Sr<sub>2</sub>IrPtAl<sub>4</sub> (Amm2), Mössbauer signal from 193Ir nuclei | DFT-r2SCAN | Ir quadrupole splitting: 3.60 mm/s | V<sub>zz</sub>(Ir): 23.3 ×10²¹ V/m² | η<sub>Q</sub>(Ir): 0.10
IrPd<sub>2</sub>In<sub>4</sub> (I4/mmm) | DFT-r2SCAN | V<sub>zz</sub>(Ir): 1.01 ×10²¹ V/m² | η<sub>Q</sub>(Ir): 0.00 | unsigned quadrupole coupling constant (QCC) of Ir: 20.0 MHz | max. NQR freq. (Ir): 10.0 MHz
Nb<sub>2</sub>O<sub>2</sub>(SO<sub>4</sub>)<sub>3</sub> (Pna2<sub>1</sub>), C at the O position (C<sub>O</sub>), Wyckoff position 4a (0.21, 0.47, 0.04) | r²SCAN with HSE06 band edges | E<sub>CBM</sub> - E(-/2-): 0.19 eV
TaFe<sub>6</sub>P<sub>4</sub> (P-6m2) | r²SCAN + SOC | MAE per unit volume: -1.46 MJ/m³ | magnetocrystalline energy: -0.19 meV per magnetic atom
rock-salt nickel oxide | DFT-r2SCAN | Néel temperature: 410 K | mean-field ordering temperature: 559 K | Curie-Weiss temperature θ<sub>CW</sub>: -467 K | energy width of the spin-wave spectrum: 164 meV | largest spin-wave velocity: 57 km s⁻¹; vs observed: Néel temperature 520 K (approximate), Curie-Weiss temperature -1310 K, highest magnon energy 117 meV (roughly, at 78 K, by inelastic neutron scattering, on a crystal with four domains)
orthorhombic Ag<sub>2</sub>O<sub>3</sub>(110)/cubic PbS(111) stack | r²SCAN+rVV10 | interfacial dipole: 2.41 eV
TiSn<sub>3</sub>O<sub>8</sub> (Immm), Sb at the Sn position (Sb<sub>Sn</sub>), Wyckoff position 2b at (0, 0.5, 0.5) | r²SCAN with HSE06 band edges | unpaired-spin count for q = -1: 0.00
Sr<sub>6</sub>PdCu (R-3) | DFT-r2SCAN | unsigned quadrupole coupling constant (QCC) of Pd: 21.5 MHz | max. NQR freq. (Pd): 6.46 MHz | V<sub>zz</sub>(Cu): 0.73 ×10²¹ V/m² | η<sub>Q</sub>(Cu): 0.00 | unsigned quadrupole coupling constant (QCC) of Cu: 3.86 MHz | max. NQR freq. (Cu): 1.93 MHz